Computed values

Experiment gives unstrained LuF3 (Pnma) a highest zone-centre phonon of 528 cm⁻¹ (295 K, polarized Raman). Calculations on LuF3 (space group P-3m1) (-1.2% biaxial strain in the (0001) plane) with DFT-PBE (remark: without LO-TO splitting) yield a highest phonon wavenumber at q = 0 (without LO–TO splitting) of 450 1/cm.
Calculations on D022 NbAl3 (+0.75% biaxial strain in the (001) plane) with MACE-MPA-0 (machine-learned potential) (remark: without LO-TO splitting) yield a highest phonon wavenumber at q = 0 (without LO–TO splitting) of 348 1/cm.
With LCBOP (force field), we obtain for a nanosheet of C (+3.2% biaxial strain in its plane) (remark: without LO-TO splitting) a highest phonon wavenumber at q = 0 (without LO–TO splitting) of 1293 1/cm.
With DFT-PBE, we obtain for orthorhombic ordered Sn0.5Ge0.5O2 (space group Cmmm) (remark: without LO-TO splitting) a highest phonon wavenumber at q = 0 (without LO–TO splitting) of 732 1/cm.
With SevenNet-l3i5 (machine-learned potential), we obtain for tetragonal CsLaP2O7 (space group P4/mmm) (remark: without LO-TO splitting) a highest phonon wavenumber at q = 0 (without LO–TO splitting) of 1140 1/cm.
Calculations on monoclinic ordered Ge0.125Si0.875 (space group Pm) (+2.4% uniaxial strain along [001], other dimensions held) with Tersoff (force field) (remark: without LO-TO splitting) yield a highest phonon wavenumber at q = 0 (without LO–TO splitting) of 516 1/cm.
With DFT (LDA), we obtain for hexagonal Mo3InSe3 (space group P63/m) (remark: without LO-TO splitting) a highest phonon wavenumber at q = 0 (without LO–TO splitting) of 303 1/cm.
Calculations on CoCuIn3 (space group P3m1) with PET-OMat-S (machine-learned potential) (remark: without LO-TO splitting) yield a highest phonon wavenumber at q = 0 (without LO–TO splitting) of 199 1/cm.